rock-salt InP [Fm-3m, No. 225], neutral In vacancy, simulation box of 32 atoms / DFT-PBEsol / DOS near EF (about ±0.4 eV): 0.530 states/eV per atom
BaHCl [P4/nmm], (100) surface, 6.6 Å film / DFT-PBE / surface energy: 0.44 J/m2
LuScS2 [P4/mmm, No. 123] / DFT-PBE / mean atomic volume: 18.7 Å³ per atom
Ti [P6/mmm, No. 191], (11-20)-oriented surface, film 9.1 angstroms in thickness / DFT (LDA) (remark: doubtful: it includes the strain energy of another functional's geometry) / surface energy: 2.27 J/m2 [experiment: Ti (P63/mmc): mean surface energy 1.7 J/m²]
AsPS3 [P21/c, No. 14], freestanding sheet, thickness of 2 layers / HSE06@PBE / calculated minimum direct band gap: 3.059 eV
Mg2SnGeO6 [R3, No. 146], neutral Mg vacancy (site 1 of 2), 40-atom simulation cell, with respect to the elemental phases / RPBE (remark: doubtful: it includes the strain energy of another functional's geometry) / energy of formation: 8.18 eV
wurtzite SiGe [P63mc], Bi substituting for Ge, 1 in 18 / DFT-PBEsol / substitution energy: 1.51 eV
InB3N2P2 [Cm, No. 8] / DFT-PBE (remark: doubtful: it includes the strain energy of another functional's geometry) / formation enthalpy: -0.10 eV per atom
Na2LiN3C3O3 [Cm, No. 8] / MACE-MPA-0+D3(BJ) (machine-learned potential) / maximum zone-centre vibrational frequency of the computational cell: 2256 1/cm
NiPt [R-3m], (11-20) surface, 5.4 Å film / DFT-PBE / work function φ: 5.01 eV
PdNiSi4 [R-3m], (11-20) surface, 3.9 Å film / DFT-PBEsol / work function φ: 4.48 eV
LaCuOSe [P4/nmm, No. 129] / DFT-PBE / cell length a: 4.077 Å / c-axis length: 8.842 Å / ρ: 6.722 g cm⁻³ / mean nearest-neighbor separation: 2.456 Å / minimum atomic pair distance r_min: 2.385 Å [experiment: a = 4.067, c = 8.801 Å]